Calculated properties

trigonal GePb2Te3 (P-3m1) was studied in HSE06 hybrid DFT, where its computed band gap equals 1.0 eV.
orthorhombic AcBr2I (Cmcm) (uniaxial [010] strain of +1%) was studied in HSE06 hybrid DFT, where its computed band gap equals 3.8 eV.
Within HISS, monoclinic AlGa3SeTeS4 (Cm) is found to have a computed band gap of 0.8 eV.
monoclinic Si2S3O (C2) (biaxially strained by +2% in the (010) plane) was studied in HSE06 hybrid DFT, where its computed band gap equals 4.5 eV.
orthorhombic WV3Si2 (Fmm2) was studied in HSE06 hybrid DFT, where its computed band gap equals 0.0 eV.
triclinic Ga2AgCuSe2Te2 (P1) (at the lattice parameters of CuAgAl2Se2Te2) was studied in mBJ, where its computed band gap equals 1.1 eV.
Within r2SCAN+rVV10, SiSe2 (P63mc) is found to have a computed band gap of 0.6 eV. In the lab, SiSe2 (phase not stated) shows a band gap of 2.4 eV.
Within GW (G0W0@HSE06), rhombohedral AuAg3Se2 (R-3c) (at the lattice parameters of Na3AuSe2) is found to have a computed band gap of 1.5 eV. In the lab, unstrained AuAg3Se2 (I4132) shows a band gap of 0.9 eV (powder, diffuse reflectance).
Within HSE06 hybrid DFT, Pd3In (Pm-3m) (-0.75% biaxial strain in the (111) plane) is found to have a computed band gap of 0.0 eV.
Within DFT-LDA, hexagonal AlCr2B (P63/mmc) (uniaxial [11-20] strain of -0.8%) is found to have a computed band gap of 0.0 eV.
triclinic InAgBr2I2 (P1) was studied in HSE06 hybrid DFT, where its computed band gap equals 3.2 eV.
cubic CuAg7 (Fm-3m) (at the lattice parameters of Pt7Cu) was studied in HSE06 hybrid DFT, where its computed band gap equals 0.0 eV.
cubic ordered Rb0.5K0.5Br (Fm-3m) was studied in LAK, where its computed band gap equals 4.9 eV.
tetragonal TiZr4WN6 (P4mm) was studied in optB88-vdW, where its computed band gap equals 0.0 eV.
rhombohedral Ba3SiS4O (R3m) was studied in WC, where its computed band gap equals 2.8 eV.
Within SCAN, Cd2InBiO6 (R3) is found to have a computed band gap of 0.5 eV.